{"formula": "GaZnZrHf", "sg": "I4̄m2, tetragonal", "xc": "GGA-PBEsol", "remark": "without LO-TO splitting", "highest-frequency Γ mode without LO–TO splitting [1/cm]": 211}
{"formula": "Li₂KCs₃P₂", "sg": "Pm, monoclinic", "case": "+3.38% shear strain between [001] and [010]", "xc": "AM05", "calculated bandgap energy [eV]": 0.99}
{"formula": "AgKPo", "sg": "P4/nmm, tetragonal", "xc": "PET-MAD-S 1.6 (machine-learned potential)", "incompressibility [GPa]": 24}
{"formula": "CuC₂N₂S₂", "sg": "P1̄, triclinic", "xc": "HSE06 hybrid DFT", "calculated bandgap energy [eV]": 2.15, "experimental value": "band gap 1.3 eV (triclinic chain structure, powder, diffuse reflectance)"}
{"formula": "BeCdSSe", "sg": "R3m", "xc": "GGA-PBEsol", "elastic Debye temperature θD [K]": 285.4}
{"formula": "Li₄Cs₂BrCl₅", "sg": "I4̄2m, tetragonal", "xc": "HSE06 hybrid DFT", "average volume per atom [Å^3/atom]": 26.4}
{"formula": "CaInBr3", "sg": "Cmcm", "xc": "GGA-PBEsol", "lowest optical phonon frequency at Γ (imaginary shown as negative) [1/cm]": 24.43, "mean high-frequency relative permittivity": 4.435, "mean long-wavelength refractive index": 2.106}
{"formula": "Cu₂FePd₃", "sg": "P4/mmm, tetragonal", "xc": "HSE06 hybrid DFT", "magnetic moment per atom [μB per atom]": 0.70}
{"formula": "BaMg5P4", "sg": "P-3m1", "xc": "r2SCAN meta-GGA", "lowest optical phonon frequency at Γ (imaginary shown as negative) [1/cm]": 74.92, "mean high-frequency relative permittivity": 7.684, "mean long-wavelength refractive index": 2.772}
{"formula": "ZrHfO", "sg": "P3m1, trigonal", "xc": "DFT-LDA", "enthalpy of formation [eV atom⁻¹]": -2.02}
{"formula": "GaCaSr₂N₃", "sg": "P4/mmm, tetragonal", "xc": "GGA-PBEsol", "lowest optical phonon frequency at Γ (imaginary shown as negative) [1/cm]": 61.91}
{"formula": "Al₆TaTi", "sg": "C2/m, monoclinic", "xc": "DFT-LDA", "remark": "doubtful: it includes the strain energy of another functional's geometry", "enthalpy of formation [eV atom⁻¹]": -0.38}